Computed values

rev-vdW-DF2 gives Ru$_{3}$Pt$_{2}$Ni$_{3}$ (P4mm) a mean atomic volume of 13.0 Å^3/atom. MACE-MPA-0 (machine-learned potential) predicts that La2NiZnSb4 (P-4m2) has a mean atomic volume of 25.4 Å^3/atom. r²SCAN gives YCl$_{3}$ (P6$_{3}$/m) a mean atomic volume of 24.1 Å^3/atom. As measured, YCl3 (C2/m) has a volume of 31.05 Å³/atom (diffraction). PBE gives Ta$_{4}$VC$_{5}$ (C2/m) (under an applied pressure of 3 GPa) a mean atomic volume of 10.8 Å^3/atom. LDA predicts that MoGeSi (I4mm) ((001) plane strained biaxially by +1.5%) has a mean atomic volume of 14.2 Å^3/atom. rev-vdW-DF2 predicts that GeS (Cmcm) has a mean atomic volume of 20.2 Å^3/atom. Measurements on GeS (Pnma) find a volume of 20.48 Å³/atom (diffraction). r²SCAN gives TaWMoP$_{3}$ (Cm) a mean atomic volume of 14.9 Å^3/atom. PBE predicts that Mg5Hg3S4Se4 (R3m) has a mean atomic volume of 26.4 Å^3/atom. vdW-DF-cx gives ordered Hf$_{0.5}$Zr$_{0.5}$O$_{2}$ (I-4m2) a mean atomic volume of 14.1 Å^3/atom. GFN1-xTB (tight binding) gives CoNiSi$_{4}$ (C2/m) (-3.6% axial strain in the [100] direction) a mean atomic volume of 14.0 Å^3/atom. LDA predicts that ordered AlSe$_{0.5}$S$_{0.5}$ (R3m) has a mean atomic volume of 22.4 Å^3/atom. PBE+D3(BJ) predicts that SnSSe (Cm) (ordered Cm structure with 42% unlike-atom pairs) has a mean atomic volume of 24.1 Å^3/atom. PET-MAD-S 1.6 (machine-learned potential) gives δ-MoN (P63mc) (+0.75% uniaxial strain along [0001]) a mean atomic volume of 10.1 Å^3/atom. Measurements on unstrained MoN (P63mc) find a volume of 10.01 Å³/atom (diffraction). SevenNet-l3i5 (machine-learned potential) gives ScNbO4 (I-4m2) a mean atomic volume of 13.7 Å^3/atom. MACE-MPA-0 (machine-learned potential) predicts that LiGaTe$_{2}$ (R3m) has a mean atomic volume of 30.5 Å^3/atom. PBEsol gives In2AlAs2Sb (Imm2) a mean atomic volume of 28.4 Å^3/atom. PBEsol predicts that HfZrGe2O8 (C222) has a mean atomic volume of 12.6 Å^3/atom. MACE-MPA-0 (machine-learned potential) predicts that ordered In$_{0.5}$Ga$_{0.5}$AlO$_{3}$ (Cm) ((010) plane strained biaxially by +0.75%) has a mean atomic volume of 11.3 Å^3/atom. LDA predicts that ordered Al$_{0.5}$Ga$_{0.5}$P$_{0.75}$As$_{0.25}$ (Pm) (+1.6% axial strain in the [100] direction) has a mean atomic volume of 20.8 Å^3/atom. PBEsol gives SbAgSn$_{2}$In$_{2}$ (P-6m2) a mean atomic volume of 24.6 Å^3/atom. SevenNet-l3i5 (machine-learned potential) gives cubic perovskite PbZrO$_{3}$ a mean atomic volume of 14.9 Å^3/atom. In the lab, PbZrO3 (Pbam) shows a volume of 14.25 Å³/atom (300 K, diffraction). r2SCAN+rVV10 gives SnPBr (P3m1) (at 2 GPa) a mean atomic volume of 25.2 Å^3/atom. PET-OMat-S (machine-learned potential) predicts that tetragonal MoGe$_{2}$ has a mean atomic volume of 15.4 Å^3/atom. In experiments on MoGe2 (Pnma), the volume is 15.65 Å³/atom (diffraction). MACE-MPA-0+D3(BJ) (machine-learned potential) predicts that GaAl2BN4 (Amm2) has a mean atomic volume of 12.8 Å^3/atom.